{"compound": "tetragonal CN4Nb2Ti3", "space_group": "#107", "system": "neutral Nb vacancy defect (Vac_Nb) (next to 4 C and 2 N), supercell of 50 atoms", "method": "HISS", "D(E) averaged from about 0.4 eV below to about 0.4 eV above EF [states/eV per atom]": 0.206}
{"compound": "Ru3Ir2", "space_group": "P-6m2", "system": "Mn substituting for Ir (site 2 of 2), 25% Mn", "method": "r2SCAN", "lattice parameter along the a axis [Å]": 2.698, "c lattice constant [Å]": 21.33, "mean distance between the dopant and its 12 nearest neighbours [Å]": 2.606, "change in average atomic volume [%]": -2.444}
{"compound": "In2GaAs2Sb", "space_group": "Pm", "method": "HSE06", "computed widest DOS gap near the Fermi level EF [eV]": 0.310, "computed energy gap between occupied and unoccupied states [eV]": 0.310}
{"compound": "KNa2Sb", "system": "(110) thin film, film thickness ~8 Å", "method": "LDA", "E_vac − E_CBM [eV]": 3.37}
{"compound": "tetragonal NiPt4", "space_group": "#87", "method": "BEEF-vdW", "computed E_gap [eV]": 0.00}
{"compound": "orthorhombic BaHfO6Ti2", "space_group": "#31", "system": "Y substituting for Ba (Y_Ba), substituted fraction x = 1/4", "method": "r²SCAN50", "remark": "doubtful: the k-mesh, or the interpolation on it, may be too coarse", "computed energy gap between occupied and unoccupied states [eV]": 1.812}
{"compound": "tetragonal indium phosphide", "space_group": "#136", "system": "(001) surface plane, 10.4-Å-thick slab", "method": "HSE06", "mean NN distance [Å]": 2.511, "film thickness measured between the outermost atomic centers [Å]": 8.731, "smallest interatomic separation [Å]": 2.478}
{"compound": "tetragonal Ag6AlIn", "space_group": "#123", "method": "TPSS", "remark": "doubtful", "n(589 nm)": 1.083}
{"compound": "Sr3HfGe2O9", "space_group": "P-3m1", "method": "HSE06", "computed widest DOS gap near the Fermi level EF [eV]": 4.310, "computed energy gap between occupied and unoccupied states [eV]": 4.310}
{"compound": "orthorhombic CaCuLaPd", "space_group": "#38", "system": "Y substituting for La (Y_La), substituted fraction x = 1/6", "method": "HSE06", "remark": "doubtful: it includes the strain energy of another functional's geometry", "substitution energy [eV]": -0.05}
{"compound": "hexagonal Ag3AuBaMg6", "space_group": "#187", "method": "r²SCAN+D4", "D(E) averaged from about 0.4 eV below to about 0.4 eV above EF [states/eV per atom]": 0.505}
{"compound": "Zr6SiSb2", "space_group": "P-62m", "system": "(10-10) surface, 19.5 Å film", "method": "r2SCAN", "WF [eV]": 3.76}
{"compound": "Fe3Co4", "space_group": "I4/mmm", "system": "(001) surface, 9.8 Å film", "method": "MACE-MPA-0 (machine-learned potential)", "specific surface energy [J m⁻²]": 2.51}
{"compound": "MgPSe3", "system": "Si substituting for P (Si_P) in a sheet, doped with 12.5% silicon", "method": "r2SCAN", "vertical height h between the lowest and highest atoms [Å]": 3.494, "mean distance between the dopant and its 4 nearest neighbours [Å]": 2.244, "areal strain based on area per atom [%]": -0.030}
{"compound": "tetragonal GaIr2SiSr2", "space_group": "#99", "method": "PBEsol", "D(E) averaged from about 0.4 eV below to about 0.4 eV above EF [states/eV per atom]": 0.475}
{"compound": "tetragonal strontium titanate", "system": "S substituting for O (S_O) (6-fold site), substituted fraction x = 1/24", "measured": "undoped SrTiO3 (perovskite, I4/mcm): band gap = 3.26 eV (single crystal, 3 K, optical absorption)", "method": "HSE06", "computed widest DOS gap near the Fermi level EF [eV]": 2.902, "computed energy gap between occupied and unoccupied states [eV]": 2.902}
{"compound": "orthorhombic Ce2FeGe4Mn3", "space_group": "#21", "method": "PBEsol", "density [g/cc]": 8.018, "mean NN distance [Å]": 2.519, "lattice parameter along the a axis [Å]": 5.557, "cell length b [Å]": 10.61, "c lattice constant [Å]": 5.557, "Fe–neighbour distance averaged over the 4 closest atoms [Å]": 2.379}
{"compound": "CoPt4Ni3Si8", "space_group": "Pm", "system": "Au substituting for Pt (site 1 of 4), 1 in 8", "method": "PBEsol", "D(E) averaged from about 0.4 eV below to about 0.4 eV above EF [states/eV per atom]": 0.265}
{"compound": "rhombohedral Al3AsGaSb3", "space_group": "#160", "method": "LDA", "enthalpy of formation [eV atom⁻¹]": -0.20}
{"compound": "trigonal LaPd2Sb2Zr", "space_group": "#164", "system": "(10-10) surface plane, 7.9-Å-thick slab", "method": "r2SCAN", "mean NN distance [Å]": 2.780, "film thickness measured between the outermost atomic centers [Å]": 6.526, "smallest interatomic separation [Å]": 2.604}
{"compound": "AgAlSe2", "space_group": "P42/m", "system": "(101) surface, 17.2 Å film", "method": "SevenNet-l3i5 (machine-learned potential)", "specific surface energy [J m⁻²]": 0.28}
{"compound": "rhombohedral C4MoTi2Zr", "space_group": "#160", "system": "Sc substituting for Zr (Sc_Zr), substituted fraction x = 1/4", "method": "MACE-MPA-0 (machine-learned potential)", "substitution energy [eV]": 0.26}
{"compound": "WPd12", "space_group": "Im-3", "method": "rev-vdW-DF2", "D(E) averaged from about 0.4 eV below to about 0.4 eV above EF [states/eV per atom]": 1.165}
{"compound": "cubic AsCrSe", "space_group": "#198", "system": "(001) surface plane, 9.0-Å-thick slab", "method": "HSE06", "computed E_gap [eV]": 0.77}